Calculated properties

In experiments on HfO2 (P21/c), the shear modulus is 109.2 GPa (powder, sonic resonance at room temperature) and the Young's modulus is 240 GPa (monoclinic, 298 K). Calculations on baddeleyite-type hafnia with DFT (r2SCAN) yield a GH of 103.5 GPa and an E_VRH of 266.0 GPa.
With PBE+D3(BJ), we obtain for rhombohedral BiSbTe3 (space group R3m) a GH of 24.90 GPa, an E_VRH of 61.73 GPa, a C11 of 78.50 GPa, a C12 of 18.67 GPa, a C13 of 28.20 GPa and a C33 of 52.07 GPa.
Calculations on L12 ScPd3 (space group Pm-3m) with PET-MAD-S 1.6 (machine-learned potential) yield a GH of 61.47 GPa, an E_VRH of 160.2 GPa, a C11 of 195.6 GPa, a C12 of 105.6 GPa, a C44 of 75.74 GPa and a ν (Hill average) of 0.303.
With PET-OMat-S (machine-learned potential), we obtain for cubic LiMgPdCd (space group F-43m) a GH of 21.23 GPa, an E_VRH of 57.39 GPa, a C11 of 73.82 GPa, a C12 of 60.02 GPa, a C44 of 42.99 GPa and a ν (Hill average) of 0.352.